DFT results

Formula	Space group	System	experiment	Functional	Remark	Result
FeNi3	P63/mmc	-	FeNi3 (Pm-3m): ordered moment 2.75 μB (for Fe, neutron diffraction)	LDA	-	density of electronic states g(E) within roughly 0.2 eV on either side of the Fermi level 0.834 states/eV per atom; spin polarization near the Fermi level -59.11 %; largest local spin magnetic moment μ_spin 2.606 μ_B; relative energy vs. the Pm-3m polymorph 1.21 meV per atom
Ti2TaV3C4	P-3m1	at 12 GPa	-	HISS	doubtful: the cell isn't fully relaxed	density of electronic states g(E) within roughly 0.2 eV on either side of the Fermi level 0.295 states/eV per atom; spin polarization near the Fermi level 18.98 %; largest local spin magnetic moment μ_spin 1.200 μ_B
KSc2I6	P-31m	-	-	LDA	-	density of electronic states g(E) within roughly 0.2 eV on either side of the Fermi level 1.242 states/eV per atom
Mg2TiHg	P4/mmm	-	-	SG4	-	density of electronic states g(E) within roughly 0.2 eV on either side of the Fermi level 0.877 states/eV per atom; average electron speed at the Fermi level 3.272 10⁵ m/s; VRH shear modulus G 35.78 GPa; isotropic Young's modulus in the Voigt–Reuss–Hill (VRH) scheme 92.42 GPa; C11 97.28 GPa; C12 77.91 GPa
TiRh7	Fm-3m	-1% biaxial strain in the (110) plane	-	PBEsol	doubtful: the k-mesh, or the interpolation on it, may be too coarse	density of electronic states g(E) within roughly 0.2 eV on either side of the Fermi level 0.837 states/eV per atom
ZnSbAs	P3m1	-	-	LAK	-	density of electronic states g(E) within roughly 0.2 eV on either side of the Fermi level 0.362 states/eV per atom; average electron speed at the Fermi level 9.384 10⁵ m/s
In3S4	C2/m	-	-	revTPSS	-	density of electronic states g(E) within roughly 0.2 eV on either side of the Fermi level 0.173 states/eV per atom
Ta3GeN	Cmcm	-	-	PBEsol	-	density of electronic states g(E) within roughly 0.2 eV on either side of the Fermi level 0.439 states/eV per atom
AlRh2W	P4/mmm	(100) in-plane biaxial strain of -1%	-	vdW-DF-cx	-	density of electronic states g(E) within roughly 0.2 eV on either side of the Fermi level 0.298 states/eV per atom; average electron speed at the Fermi level 6.184 10⁵ m/s
PdTa4	Fmmm	at the lattice parameters of Ta4Ni	-	PBEsol	-	density of electronic states g(E) within roughly 0.2 eV on either side of the Fermi level 1.020 states/eV per atom
Sn4CuAuNi2	P-3m1	-	-	HSE06	-	density of electronic states g(E) within roughly 0.2 eV on either side of the Fermi level 0.289 states/eV per atom
Ni2AuAgSn4	P2/m	-	-	r2SCAN+rVV10	-	density of electronic states g(E) within roughly 0.2 eV on either side of the Fermi level 0.414 states/eV per atom